Computed values

Mg4TeSe3 in Pm-3m, #221 was studied in r2SCAN meta-GGA, where its mean atomic volume equals 22.0 Å^3/atom. Selenium on the bromine site (site 1 of 2) in Sc7CoBr12 in R-3, #148 (8.33% Se doping) was studied in HSE06 hybrid DFT (remark: doubtful), where its computed maximum gap around the Fermi energy equals 0.731 eV. P substituting for Te (site 1 of 3) in VPd3Te8 in C2/m (1 in 24) was studied in r2SCAN meta-GGA (remark: not the ground state), where its ΔE_sub equals 0.83 eV. The (100) surface of TiV5 in Cmmm, #65 (4.3 Å thick) was studied in r2SCAN meta-GGA, where its surface formation energy equals 2.39 J/m². Within HSE06 hybrid DFT, calcium on the magnesium site in Rb2MgMnF6 in P4/mmm, #123 (1/4 substitution) (remark: not the ground state; doubtful: it includes the strain energy of another functional's geometry) is found to have a ΔE_sub of -0.96 eV. Within r2SCAN+SOC, silver on the copper site in YbCuPbSe3 in Cmcm, #63 (1/6 substitution) is found to have a N(E) within ~0.4 eV of EF of 1.794 states/eV per atom. Within GGA-PBEsol, the (110) surface of Sc2RhPd in P4/mmm, #123 (4.5 Å thick) is found to have a surface formation energy of 1.43 J/m². Neutral interstitial ruthenium in Y2RuIn3 in P6_3/mmc, #194 (supercell size: 36 atoms) was studied in HSE12s, where its N(E) within ~0.4 eV of EF equals 0.416 states/eV per atom. The (100) surface of Zr2Ge in I4/mmm, #139 (3.9 Å thick) was studied in GGA-PBEsol, where its N(E) within ~0.2 eV of EF equals 1.390 states/eV per atom. The (11-20) surface of Y2PtTe in R-3m, #166 (6.1 Å thick) was studied in r2SCAN+D3(BJ), where its surface formation energy equals 1.19 J/m². Within r2SCAN meta-GGA, In substituting for Sn (site 1 of 3) in TiFe6Sn6 in P6/mmm (1 in 18) (remark: not the ground state) is found to have a ΔE_sub of 0.03 eV. Hafnium on the titanium site in TiIr2In in I4/mmm, #139 (20% Hf doping) was studied in TPSS, where its N(E) within ~0.4 eV of EF equals 0.298 states/eV per atom. The (100) surface of SrLa2Sn2 in P4/mbm (9.0 Å film) was studied in AM05, where its N(E) within ~0.2 eV of EF equals 1.001 states/eV per atom. Neutral antisite gold on the arsenic sublattice (site 1 of 2) in Sr8AuAs5 in I-4, #82 (vs. pure elements, 28 atoms/cell) was studied in r2SCAN meta-GGA, where its ΔEf equals 2.28 eV. Gallium on the indium site (site 2 of 2) in AuAg15In4 in P4/mmm, #123 (1/8 substitution) was studied in DFT-LDA (remark: doubtful: it includes the strain energy of another functional's geometry), where its ΔE_sub equals 0.21 eV. MgBi2Te4 in R-3m, #166 was studied in r2SCAN+D3(BJ), where its mh* (harmonic average over directions) equals 0.362 m_e. Within r2SCAN meta-GGA, the (100) surface of Hf2Au2In in P4_2/mnm, #136 (11.2 Å thick) is found to have a mean nearest-neighbour distance of 2.806 angstrom, a slab thickness d between the centres of the outermost atoms of 9.806 angstrom and a shortest interatomic distance d_min of 2.709 angstrom. A two-dimensional structure of 1T-TaTe2 in P-3m1, #164 (4L) was studied in DFT-LDA, where its computed band-gap energy equals 0.00 eV. When bulk TaTe2 (C2/m) is measured, the band gap is 0 eV (metallic, no gap). Within PBEsol+SOC, a (010)-oriented film of MgNi5 (around 11 angstroms thick, outermost nickel swapped out for platinum) is found to have an E_vac − EF of 5.45 eV. The (100) surface of RuAl8 in I4/mmm, #139 (12.6 Å thick) was studied in r2SCAN+SOC, where its surface formation energy equals 1.05 J/m². VRu2Zn in Fm-3m, #225 was studied in SOGGA, where its computed band-gap energy equals 0.00 eV. Al substituting for Ge (next to 1 Ge, 1 Si and 2 Sn) in Sn3Ge3Si4 in Cm (1 in 9) was studied in r2SCAN meta-GGA, where its ΔE_sub equals 0.38 eV. Within r2SCAN meta-GGA, hexagonal WN in P-6m2, #187 is found to have a mean atomic volume of 10.2 Å^3/atom. Measurements on it find a volume of 10.23 Å³/atom (diffraction). Within rVV10, Mo3VSe7Te in Cm, #8 is found to have a mean atomic volume of 21.7 Å^3/atom.